Crystal	Space group	Case	Method	Remark	Result	experiment
La1 Mn2 N1 Si1	Cmcm, no. 63	-1.5% uniaxial strain along [100]	r²SCAN	-	lattice constant a 3.815 Å; lattice constant b 11.43 Å; lattice constant c 7.311 Å; density 6.061 g/cm³; mean distance to the nearest neighbour 2.194 Å; shortest distance from N to its first shell of neighbours 1.929 Å	-
C22H18N4O6S2	P21/c	-	HSE06+D3	-	lattice constant a 14.03 Å; lattice constant b 5.102 Å; lattice constant c 17.05 Å; density 1.609 g/cm³; mean distance to the nearest neighbour 1.198 Å; β of the conventional cell 122.6 °	a = 14.149 Å (single crystal, 123 K, single-crystal X-ray diffraction, on the paper's own axes)
Ba1 O6 Pb1 Ti2	Amm2, no. 38	+2.4% uniaxial strain along [010]	r²SCAN	-	lattice constant a 7.802 Å; lattice constant b 5.798 Å; lattice constant c 5.750 Å; density 6.847 g/cm³; mean distance to the nearest neighbour 2.023 Å; shortest distance from O to its first shell of neighbours 1.852 Å	-
Co2 Fe3 Mn2 Pt1	C2/m, no. 12	+3.6% uniaxial strain along [001]	PBEsol	-	lattice constant a 8.242 Å; lattice constant b 5.671 Å; lattice constant c 5.976 Å; density 10.16 g/cm³; mean distance to the nearest neighbour 2.501 Å; shortest distance from Mn to its first shell of neighbours 2.501 Å	-
Cd1 Te2 Zn1	Pna2_1, no. 33	-1.2% uniaxial strain along [001]	r²SCAN	-	lattice constant a 7.743 Å; lattice constant b 8.985 Å; lattice constant c 7.256 Å; density 5.698 g/cm³; mean distance to the nearest neighbour 2.690 Å; shortest distance from Cd to its first shell of neighbours 2.829 Å	-
Sb3 Sn1	R-3m, no. 166	+2% uniaxial strain along [11-20]	r²SCAN	-	lattice constant a 8.633 Å; lattice constant c 11.33 Å; density 6.519 g/cm³; mean distance to the nearest neighbour 2.905 Å; shortest distance from Sn to its first shell of neighbours 2.983 Å; longest distance from Sn to its first shell of neighbours 3.312 Å	-
Ba1 Cu1 S3 Sc1	Cmcm, no. 63	-	r²SCAN	-	lattice constant a 3.896 Å; lattice constant b 13.44 Å; lattice constant c 9.811 Å; density 4.421 g/cm³; mean distance to the nearest neighbour 2.490 Å	-
Ba2CrNbO6	Fm-3m	+1.6% uniaxial strain along [111]	PBEsol	not the ground state	lattice constant a 8.010 Å; density 6.666 g/cm³; mean distance to the nearest neighbour 2.164 Å; shortest distance from Ba to its first shell of neighbours 2.813 Å; longest distance from Ba to its first shell of neighbours 2.854 Å; mean transverse strain -0.381 %	unstrained Ba2CrNbO6 (Fm-3m): a = 8.055 Å (powder, Rietveld refinement)
Pb4CdS2Se3	R3m	at 4 GPa	PBEsol	-	lattice constant a 4.114 Å; lattice constant c 50.18 Å; density 8.415 g/cm³; mean distance to the nearest neighbour 2.872 Å; shortest distance from Pb to its first shell of neighbours 2.884 Å; longest distance from Pb to its first shell of neighbours 2.981 Å	-
Ga1 P5	Cc, no. 9	at 6 GPa	rev-vdW-DF2	-	lattice constant a 8.322 Å; lattice constant b 10.12 Å; lattice constant c 4.978 Å; density 3.829 g/cm³; mean distance to the nearest neighbour 2.236 Å; mean distance from the P site to its first shell of neighbours 2.469 Å	-
Ta4Ir5P5	I-4	at 2 GPa	HSE06	-	lattice constant a 9.137 Å; lattice constant c 5.861 Å; density 12.49 g/cm³; mean distance to the nearest neighbour 2.474 Å; shortest distance from P to its first shell of neighbours 2.455 Å; longest distance from P to its first shell of neighbours 2.980 Å	-
As4 Se3	R-3m, no. 166	-	r²SCAN+D3(BJ)	-	lattice constant a 3.747 Å; lattice constant c 39.45 Å; density 5.574 g/cm³; mean distance to the nearest neighbour 2.610 Å	-
C2 Ge2 Si3	R3m, no. 160	at 1.5 GPa	r²SCAN	-	lattice constant a 3.426 Å; lattice constant c 61.13 Å; density 4.066 g/cm³; mean distance to the nearest neighbour 2.041 Å; shortest distance from Ge to its first shell of neighbours 1.974 Å; longest distance from Ge to its first shell of neighbours 2.363 Å	-
CdZn7O8	P3m1	+2% biaxial strain in the (11-20) plane	HSE06	-	lattice constant a 3.324 Å; lattice constant c 21.83 Å; density 5.667 g/cm³; mean distance to the nearest neighbour 2.008 Å; shortest distance from Zn to its first shell of neighbours 1.987 Å; longest distance from Zn to its first shell of neighbours 2.016 Å	-
Al5 Mn2 Mo1	I4/mmm, no. 139	-	r²SCAN	-	lattice constant a 3.822 Å; lattice constant c 15.49 Å; density 5.001 g/cm³; mean distance to the nearest neighbour 2.635 Å; shortest distance from Al to its first shell of neighbours 2.613 Å; longest distance from Al to its first shell of neighbours 2.824 Å	-
Ag1 Cr3 Se8	C2/m, no. 12	no spin	r²SCAN	-	lattice constant a 10.54 Å; lattice constant b 7.017 Å; lattice constant c 7.674 Å; density 5.240 g/cm³; mean distance to the nearest neighbour 2.265 Å	-
Ba4Sr3MgGe4	Pm	+0.75% biaxial strain in the (001) plane	HSE06	-	lattice constant a 8.580 Å; lattice constant b 5.164 Å; lattice constant c 9.475 Å; density 4.460 g/cm³; mean distance to the nearest neighbour 3.230 Å; shortest distance from Ge to its first shell of neighbours 2.924 Å	-
Ni1 Rh2 Sr2	Immm, no. 71	-	r²SCAN	-	lattice constant a 4.404 Å; lattice constant b 5.156 Å; lattice constant c 9.524 Å; density 6.754 g/cm³; mean distance to the nearest neighbour 2.792 Å	-
Hf2 S5 Se1 V1	Cm, no. 8	at 3 GPa	rVV10	-	lattice constant a 6.137 Å; lattice constant b 10.59 Å; lattice constant c 5.626 Å; density 5.878 g/cm³; mean distance to the nearest neighbour 2.456 Å; shortest distance from V to its first shell of neighbours 2.413 Å	-
Li14Mn2O9	P-3	-	HSE06	-	lattice constant a 5.798 Å; lattice constant c 7.980 Å; density 2.509 g/cm³; mean distance to the nearest neighbour 1.889 Å; shortest distance from O to its first shell of neighbours 1.863 Å; longest distance from O to its first shell of neighbours 2.176 Å	-
Ag4 Ce1 In2 Y1	P4/mmm, no. 123	-	PBEsol	-	lattice constant a 4.901 Å; lattice constant c 6.959 Å; density 8.840 g/cm³; mean distance to the nearest neighbour 2.992 Å	-
RuCo2IrRh2Al6	Pmm2	Pmm2 order with 17% unlike pairs	r²SCAN	-	lattice constant a 2.951 Å; lattice constant b 5.883 Å; lattice constant c 8.749 Å; density 8.514 g/cm³; mean distance to the nearest neighbour 2.520 Å	-
Ni2Cu	P-3m1	+0.75% biaxial strain in the (0001) plane	PBEsol	-	lattice constant a 2.484 Å; lattice constant c 6.044 Å; density 9.305 g/cm³; mean distance to the nearest neighbour 2.451 Å; shortest distance from Ni to its first shell of neighbours 2.435 Å; longest distance from Ni to its first shell of neighbours 2.492 Å	-
Mg2Zn6S5Se3	P3m1	-	r²SCAN	-	lattice constant a 3.926 Å; lattice constant c 25.74 Å; density 4.050 g/cm³; mean distance to the nearest neighbour 2.383 Å	-
Se2 Ti1	P6_3mc, no. 186	at 2 GPa	r²SCAN+D3(BJ)	-	lattice constant a 3.504 Å; lattice constant c 11.90 Å; density 5.401 g/cm³; mean distance to the nearest neighbour 2.532 Å; shortest distance from Se to its first shell of neighbours 2.530 Å; longest distance from Se to its first shell of neighbours 2.538 Å	Se2 Ti1 (hexagonal, P-3m1) at ambient pressure: density 5.26 g/cm³
Bi1 I1 Se1	P2_1/m, no. 11	-0.5% biaxial strain in the (100) plane	r²SCAN+D3(BJ)	-	lattice constant a 6.853 Å; lattice constant b 4.204 Å; lattice constant c 7.489 Å; density 6.392 g/cm³; mean distance to the nearest neighbour 2.955 Å; shortest distance from I to its first shell of neighbours 3.245 Å	unstrained Bi1 I1 Se1 (Pnma): density 7.16 g/cm³ (298 K, X-ray)
VWO5	C2/c	-	PBEsol	-	lattice constant a 7.506 Å; lattice constant b 8.187 Å; lattice constant c 7.404 Å; density 5.157 g/cm³; mean distance to the nearest neighbour 1.774 Å; β of the conventional cell 117.0 °	-
Al3BP4	R3m	-	r²SCAN	-	lattice constant a 3.714 Å; lattice constant c 36.86 Å; density 2.440 g/cm³; mean distance to the nearest neighbour 2.219 Å	-
Fe1 Rh1 Ti4	P4/mmm, no. 123	-1% uniaxial strain along [110]	r²SCAN	-	lattice constant a 3.008 Å; lattice constant c 9.698 Å; density 6.630 g/cm³; mean distance to the nearest neighbour 2.604 Å; shortest distance from Rh to its first shell of neighbours 2.648 Å; longest distance from Rh to its first shell of neighbours 2.672 Å	-
C18H4F4N4S4	P-1, no. 2	-	HSE06+D3	-	lattice constant a 4.066 Å; lattice constant b 6.648 Å; lattice constant c 16.30 Å; density 1.871 g/cm³; mean distance to the nearest neighbour 1.318 Å	a = 3.855, b = 6.64, c = 16.61 Å (single crystal, single-crystal X-ray diffraction, on the paper's own axes)
C2 Hf1 N2 Ti3	R-3m, no. 166	-	PBEsol	-	lattice constant a 3.069 Å; lattice constant c 29.98 Å; density 7.624 g/cm³; mean distance to the nearest neighbour 2.145 Å	-
C3 Cl3 N3	C2/c, no. 15	-	rVV10	-	lattice constant a 12.77 Å; lattice constant b 7.361 Å; lattice constant c 7.369 Å; density 2.044 g/cm³; mean distance to the nearest neighbour 1.467 Å; β of the conventional cell 120.1 °	-